Within PBE+D3(BJ), TiHf₂Se₆ (space group P3̄m1, no. 164) is found to have a cell parameter a of 3.645 angstrom, a c-axis length of 17.95 angstrom, a volumetric mass density of 7.065 g/cm^3, a ⟨dNN⟩ of 2.628 angstrom, a shortest bond length from Se to its first coordination sphere of 2.577 angstrom and a maximum distance from Se to its first-shell neighbors of 2.653 angstrom.
WP (space group P6̄m2, no. 187) was studied in PET-OMat-S (machine-learned potential), where its minimum optical phonon frequency ω_min at the Γ point (imaginary modes negative) equals 357.1 1/cm.
Within r2SCAN, GaAl2AsSb2 (space group Imm2) (at 1.5 GPa) is found to have a minimum optical phonon frequency ω_min at the Γ point (imaginary modes negative) of 67.56 1/cm.
Within MACE-MPA-0 (machine-learned potential), NbZr₅N₆ (space group P3̄m1, no. 164) is found to have a formation energy from the elements of -1.62 eV atom⁻¹.
Within PET-OMat-S (machine-learned potential), Co₃Ru₃Nb₂ (space group P4̄m2, no. 115) is found to have a minimum optical phonon frequency ω_min at the Γ point (imaginary modes negative) of 131.0 1/cm.
When In0.5Al0.5P (zincblende random alloy, F-43m) is measured, the smallest direct gap is 2.6 eV (film, low-temperature optical absorption). InAlP2 (space group P3m1) (+1% biaxial strain in the (0001) plane) was studied in HSE06@PBE, where its calculated smallest direct gap equals 1.947 eV.
In experiments on unstrained SrTiO3 (Pm-3m), the refractive index is 2.41 (visible light). SrTiO3 (space group Amm2) (+0.8% uniaxial strain along [100]) was studied in LDA, where its direction-averaged n(0) equals 2.507.
Within LAK, InFeMo (space group I4mm, no. 107) (cell parameters taken from MoFeAl) is found to have an electronic DOS in a window of about ±0.2 eV centered on the Fermi energy of 0.472 states/eV per atom, an average Fermi velocity of 4.526 10⁵ m/s, a spin polarization P close to the Fermi level of -13.27 % and a maximum site-projected spin moment of 2.013 μ_B.
Within PBE, VNbRu₂N₄ (space group Cm, no. 8) (biaxially strained by +2.4% in the (001) plane) is found to have a maximum distance from Ru to its first-shell neighbors of 2.417 angstrom and an ε⊥ (normal to the (001) plane) of -2.102 %.
Ga₃InO₆ (space group R3, no. 146) was studied in MACE-MPA-0 (machine-learned potential), where its volume per atom equals 10.7 Å3/atom.
Within MACE-MPA-0 (machine-learned potential), NiMnFe₂ (space group P3m1, no. 156) (remark: without LO-TO splitting) is found to have a highest phonon wavenumber at q = 0 (without LO–TO splitting) of 234 1/cm.
Within PBE+D3(BJ), ReWS₂Se₂ (space group Pm, no. 6) (biaxially strained by +1.5% in the (001) plane) is found to have a calculated band gap Eg of 0.00 eV.